half-Heusler BiPdGd / HSE06 / lattice constant a 6.723 Å [observed: a = 6.68 Å (single crystal, XRD on crystal facets)]
Rb<sub>4</sub>GeP<sub>4</sub>S<sub>12</sub> in C2/c, #15 / r²SCAN / lattice constant a 12.494 Å / lattice constant b 8.177 Å / lattice constant c 23.846 Å / cell angle β 100.86 degrees
Be3Al2Si6O18 in P6/mcc / SCAN / lattice constant a 9.197 Å / lattice constant c 9.193 Å [observed: a = 9.21, c = 9.17 Å (beryl)]
C40 TaSi<sub>2</sub> / B3LYP / lattice constant a 4.845 Å / lattice constant c 6.596 Å [observed: a = 4.784, c = 6.57 Å (hexagonal)]
Sn<sub>2</sub>RbBr<sub>5</sub> in I4/mcm, #140 / r²SCAN0 / lattice constant a 8.480 Å / lattice constant c 15.006 Å [observed: a = 8.433, c = 14.735 Å (tetragonal, (NH4)Pb2Br5 type, 295 K, neutron powder diffraction)]
CdEr<sub>2</sub>S<sub>4</sub> in Fd-3m, #227 / LAK / lattice constant a 11.260 Å [observed: a = 11.135 Å (spinel)]
hematite (Fe<sub>2</sub>O<sub>3</sub>) / r²SCAN+U / lattice constant a 5.048 Å / lattice constant c 13.785 Å [observed: a = 5.038, c = 13.78 Å (α (hematite), powder, X-ray diffraction)]
B19 PdTi in Pmma, #51 / RPBE / lattice constant a 4.630 Å / lattice constant b 2.825 Å / lattice constant c 4.938 Å [observed: a = 4.56 Å (powder, X-ray diffraction, on the paper's own axes)]
IrGe in Pnma, #62 / revTPSS / lattice constant a 5.594 Å / lattice constant b 3.470 Å / lattice constant c 6.290 Å [observed: a = 5.605, b = 3.484, c = 6.296 Å (orthorhombic MnP-type, Pnma setting, single crystal X-ray diffraction, on the paper's own axes)]
ScGdS<sub>3</sub> in Pnma, #62 / rVV10 / lattice constant a 7.099 Å / lattice constant b 9.556 Å / lattice constant c 6.446 Å [observed: a = 7.036, b = 9.457, c = 6.383 Å (diffraction, on the paper's own axes)]
BaNaP<sub>3</sub>O<sub>9</sub> in P2<sub>1</sub>2<sub>1</sub>2<sub>1</sub>, #19 / RPBE / lattice constant a 6.039 Å / lattice constant b 11.484 Å / lattice constant c 12.695 Å [observed: a = 5.785, b = 11.055, c = 12.278 Å (diffraction, on the paper's own axes)]
HoNiSb in F-43m / revPBE / lattice constant a 6.377 Å [observed: a = 6.262 Å (powder)]
CdGeP<sub>2</sub> chalcopyrite / r²SCANh / lattice constant a 5.750 Å / lattice constant c 10.799 Å [observed: a = 5.741, c = 10.775 Å]
ReK<sub>2</sub>H<sub>9</sub> in P-62m, #189 / vdW-DF-cx / lattice constant a 9.468 Å / lattice constant c 5.506 Å [observed: a = 9.607, c = 5.508 Å (diffraction)]
monoclinic GaTlSe<sub>2</sub> / rev-vdW-DF2 (remark: it relaxed far from the starting structure) / lattice constant a 10.837 Å / lattice constant b 10.844 Å / lattice constant c 15.761 Å / cell angle β 102.01 degrees [observed: a = 10.772, b = 10.771, c = 15.636 Å (monoclinic layered, literature crystal structure, on the paper's own axes)]
α-Pt<sub>2</sub>Si / r²SCAN / lattice constant a 3.953 Å / lattice constant c 5.950 Å [observed: a = 3.93, c = 5.91 Å (tetragonal)]
TlCr5Se8 in C2/m / revPBE / lattice constant a 19.298 Å / lattice constant b 3.715 Å / lattice constant c 9.148 Å / cell angle β 106.05 degrees [observed: a = 18.699, b = 3.594, c = 8.942 Å (diffraction, on the paper's own axes)]
alpha-Cr<sub>2</sub>O<sub>3</sub> / r²SCAN+D3 / lattice constant a 4.931 Å / lattice constant c 13.612 Å [observed: a = 4.959, c = 13.593 Å (powder XRD)]
ScNi in Pm-3m / r²SCAN+D3 / lattice constant a 3.127 Å [observed: a = 3.171 Å (polycrystal, X-ray diffraction)]
LaNi12B6 in Cmc21 / vdW-DF3-opt2 / lattice constant a 9.563 Å / lattice constant b 7.372 Å / lattice constant c 11.031 Å [observed: a = 9.598, b = 7.414, c = 11.075 Å (diffraction, on the paper's own axes)]
VCuLiO<sub>4</sub> in Imma, #74 / revPBE+D3 / lattice constant a 5.664 Å / lattice constant b 5.757 Å / lattice constant c 8.731 Å [observed: a = 5.652, b = 5.81, c = 8.75 Å (diffraction, on the paper's own axes)]
thio-LISICON Li<sub>4</sub>GeS<sub>4</sub> / r²SCAN+rVV10 / lattice constant a 14.005 Å / lattice constant b 7.705 Å / lattice constant c 6.128 Å [observed: a = 14.034, b = 7.755, c = 6.15 Å (diffraction, on the paper's own axes)]
α-Ta<sub>2</sub>C / rev-vdW-DF2 / lattice constant a 3.109 Å / lattice constant c 4.941 Å [observed: a = 3.104, c = 4.941 Å (Mo2C type, pseudohexagonal)]
B1 RbCl / PBE0 / lattice constant a 6.655 Å [observed: a = 6.58 Å]
BiAgP<sub>2</sub>S<sub>6</sub> in P-1, #2 / optB88-vdW / lattice constant a 6.468 Å / lattice constant b 7.222 Å / lattice constant c 9.662 Å / cell angle α 92.19 degrees / cell angle β 91.38 degrees / cell angle γ 95.31 degrees [observed: a = 6.383, b = 7.144, c = 9.537 Å (single crystal, 298 K, single-crystal X-ray diffraction, on the paper's own axes)]
zincblende AlP in F-43m, #216 / PBE+D3 / lattice constant a 5.453 Å [observed: a = 5.451 Å (cubic)]
elpasolite BiAgCs<sub>2</sub>Cl<sub>6</sub> / AM05 / lattice constant a 10.799 Å [observed: a = 10.777 Å (double perovskite)]
matlockite-type SrClF / r²SCAN+D3 / lattice constant a 4.104 Å / lattice constant c 6.944 Å [observed: a = 4.126 Å (PbFCl type)]
B20 ReSi / optB86b-vdW / lattice constant a 4.787 Å [observed: a = 4.774 Å (FeSi type)]
CdCeCsSe<sub>3</sub> in Cmcm, #63 / RPBE / lattice constant a 4.523 Å / lattice constant b 16.869 Å / lattice constant c 11.753 Å [observed: a = 4.388, b = 15.758, c = 11.424 Å (153 K, diffraction, on the paper's own axes)]
antifluorite Rb<sub>2</sub>O / HSE06 / lattice constant a 6.773 Å [observed: a = 6.74 Å (fluorite, X-ray diffraction)]
wurtzite BeO / PBEsol / lattice constant a 2.697 Å / lattice constant c 4.379 Å [observed: a = 2.7 Å (hP4)]